First-principles data

Rb2Cu2TiS4 (rubidium copper titanium sulfide) [P4_2/mcm], based on the r2SCAN crystal structure; DD-RSH-CAM with spin-orbit coupling; theoretical smallest direct band-gap energy Eg,dir: 3.95 eV
CoSb3 (cobalt antimonide) [Im-3], based on the r2SCAN crystal structure; HSE06 with spin-orbit coupling; theoretical smallest direct band-gap energy Eg,dir: 0.75 eV; vs lab value: band gap = 0.23 eV (skutterudite)
β-K3AlF6; PBE; theoretical smallest direct band-gap energy Eg,dir: 6.39 eV
AlBr3 (aluminum bromide) [P2_1/c]; PBEsol (remark: it relaxed far from the starting structure); theoretical smallest direct band-gap energy Eg,dir: 4.08 eV
Ba2V2Te2O11 [P2_1/m]; RPBE; theoretical smallest direct band-gap energy Eg,dir: 3.30 eV
chalcopyrite ZnGeP2, based on the r2SCAN crystal structure; DD-r2SCANH with spin-orbit coupling; theoretical smallest direct band-gap energy Eg,dir: 2.06 eV; vs lab value: smallest direct gap = 2.34 eV (300 K, reflectance spectra)
Ba5Nb4O15 (barium niobium oxide) [P-3m1], based on the r2SCAN crystal structure; PBEsol-1/2; theoretical smallest direct band-gap energy Eg,dir: 4.18 eV; vs lab value: smallest direct gap = 3.9 eV (powder, diffuse reflectance)
Ba2B6O9(OH)4 [P2_1], based on the r2SCAN crystal structure; G0W0 from HSE06; theoretical smallest direct band-gap energy Eg,dir: 9.12 eV